rev-vdW-DF2 run on Ga3TeSe2 (C2/m) finished: volume = 26.9 Å³ per atom
MS-B86bl run on Mg-Fe-Ir-Sn compound MgFeIrSn (F-43m) finished: volume = 15.6 Å³ per atom
r²SCAN run on Na3PSe4 (Pmn21) finished: volume = 29.7 Å³ per atom
MACE-MPA-0 (machine-learned potential) run on Nb2Co2GeTi (Pmc21) finished: volume = 14.6 Å³ per atom
r²SCAN run on tetragonal Mo5Si3 (I4/mcm) finished: volume = 14.2 Å³ per atom [experimental value: volume = 14.17 Å³/atom (diffraction)]
rVV10 run on C14H24N2NiO15P4 (C2/c) finished: volume = 9.4 Å³ per atom [experimental value: volume = 9.56 Å³/atom (293 K, diffraction)]
r2SCAN+D3(BJ) run on n-butane (C4H10) finished: volume = 7.5 Å³ per atom
PBEsol run on CrB-type NbB (Cmcm), +2% uniaxial strain along [100] finished: volume = 11.3 Å³ per atom [experimental value: unstrained NbB (Cmcm): volume = 11.39 Å³/atom (diffraction)]
MS1 run on Hg7In (Fm-3m) finished: volume = 25.3 Å³ per atom
r²SCAN run on Sc3Se2S2 (C2/m) finished: volume = 22.3 Å³ per atom
EAM (force field) run on Ti-Co-Au compound Ti2CoAu (P4/mmm) (remark: doubtful: it relaxed to a cell whose proportions differ from the given one's by over 8%) finished: volume = 16.0 Å³ per atom
PBEsol run on Nb-Cr-Fe compound Nb2CrFe3 (P63/mmc), +2.4% uniaxial strain along [0001] finished: volume = 12.8 Å³ per atom